First-principles data

Within DFT-r2SCAN, CaAl2Si2-type BaCd₂As₂ (space group P3̄m1, #164) is found to have a mass per unit volume of 6.14 g cm⁻³, a ΔE vs. competing phases of -86 meV per atom and a crystal binding energy relative to isolated atoms of 2.79 eV/atom. ZnIn₂SeS₃ (space group P1, #1) was studied in DFT-HSE06, where its calculated energy band gap equals 2.4 eV. La3As2Te (space group P-3m1) was studied in Ziman's formula (on r²SCAN's electron-phonon coupling, with PBEsol's spin-orbit correction), where its temperature coefficient of the phonon-limited resistivity at 300 K (r2SCAN, with any spin-orbit correction) equals 0.354 % per K. Within DFT-r2SCAN, TbAsO4 (space group I41/amd) is found to have a mass per unit volume of 6.23 g cm⁻³ and a ΔE vs. competing phases of -236 meV per atom. Within DFT-r2SCAN, the Ag₂ZnSiTe₃S(111̄) surface (space group Cm, #8) is found to have a surface energy per unit area of 0.3 J/m². Within DFT-r2SCAN, Sc4Ni4Ge7 (space group I4/mmm) is found to have a mass per unit volume of 6.69 g cm⁻³, a ΔE vs. competing phases of 27 meV per atom, a crystal binding energy relative to isolated atoms of 4.78 eV/atom and a Fermi-level density of states of 0.40 per eV per atom. Ba3Pt2O7 (space group Cc) was studied in DFT-HSE06, where its calculated lowest direct bandgap equals 0.68 eV. Pb2TeSe (space group R-3m) was studied in r²SCAN+rVV10, where its a-axis lattice thermal conductivity at 300 K (r2SCAN, phonon BTE) equals 1.12 W/mK, its κ_lat,b (300 K, BTE, r2SCAN) equals 1.12 W/mK, its κ_ph ∥ c (300 K, BTE, r2SCAN) equals 1.26 W/mK, its Λ at κ_cum/κ_L = 0.5 (r2SCAN phonon BTE, 300 K) equals 4.3 nm, its κ_L (avg., isotopically pure, 300 K, r2SCAN-BTE) equals 1.17 W/mK and its relative weight of four-phonon processes in the scattering of heat-conducting phonons at 300 K (r2SCAN Boltzmann transport) equals 15.0 %. In experiments on PbTe0.5Se0.5 (alloy, Fm-3m), the thermal conductivity is 0.88 W/(m K) (295 K, less the electrons' part). As₂SeS₂ (space group P2₁/c, #14) was studied in r²SCAN+rVV10, where its magnetic moment per atom equals 0.0 Bohr magnetons per atom. The (101) surface of Cu2MgGeTe4 (space group I-4) was studied in DFT-r2SCAN, where its surface energy per unit area equals 0.4 J/m². Ti₂NbPd (space group Fm3̄m, #225) was studied in r²SCAN+rVV10, where its formation energy per atom equals -0.3 eV/atom. Within derived from AMSET without the carriers' screening of phonons (r²SCAN's bands fitted to HSE06's, with spin-orbit coupling), and from the phonons' Boltzmann equation (r²SCAN+rVV10), CuCd₂GaTe₄ (space group I4̄2m, #121) is found to have a dimensionless figure of merit at 600 K, optimized over hole concentration, with the phonon thermal conductivity scaled from 300 K of 0.411.